monoclinic SnCl4·5H2O (C2/c) by r2SCAN+rVV10 → volume 12.2 Å³ per atom [lab value: volume = 12.80 Å³/atom (diffraction)]
KAgSe (P4/nmm) by r2SCAN+rVV10 shifted to the HSE06 gap → refractive index at long wavelengths 2.37, electronic permittivity 5.63, refractive index at 589 nm 2.55, birefringence at long wavelengths 0.016, birefringence at 589 nm 0.204, onset of direct absorption at 1 per μm 1.46 eV
cubic Ni3Ge (Fm-3m) by r2SCAN → mean Bader basin volume (Ni) 10.6 Å³, mean Bader basin volume (Ge) 12.6 Å³
beta-sodium bisulfate by r2SCAN → distance to the next valence band 0.00 eV
tetragonal Ca2Rh5GaP2 (P4/mbm) by r2SCAN → permittivity at 633 nm (ε1) 1.5, permittivity at 633 nm (ε2) 18
tetragonal RuRh5Pt2 (I4/mmm) by r2SCAN → permittivity at 633 nm (ε1) -33, permittivity at 633 nm (ε2) 32
YMg9Pd2 (I41/amd) by r2SCAN → width of hyperbolic range 0.00 eV, mean interband ε2 from 800 to 2500 nm 43
hexagonal ScNi6Sn6 (P6/mmm) by r2SCAN → mean Bader basin volume (Sc) 11.8 Å³, mean Bader basin volume (Ni) 13.3 Å³, mean Bader basin volume (Sn) 19.9 Å³
orthorhombic Ag5F (Cmmm) by r2SCAN → states at the Fermi level 0.23 per eV per atom
Nb2RuAu (P4/mmm) by r2SCAN → width of hyperbolic range 0.00 eV, mean interband ε2 from 800 to 2500 nm 49
tetragonal CrRu5Ga4 (P4/mmm) by r2SCAN → electrons per atom (filled shells, Ga 4p) 2.0, band centre from the Fermi level (filled shells, Ga 4p) -4.02 eV
orthorhombic Ir3Zn (Imm2) by r2SCAN → interband ε2 (0.5 eV) 61, interband ε2 (0.75 eV) 60, interband ε2 (1 eV) 53, interband ε2 (1.25 eV) 50, interband ε2 (1.5 eV) 48, interband ε2 (2 eV) 32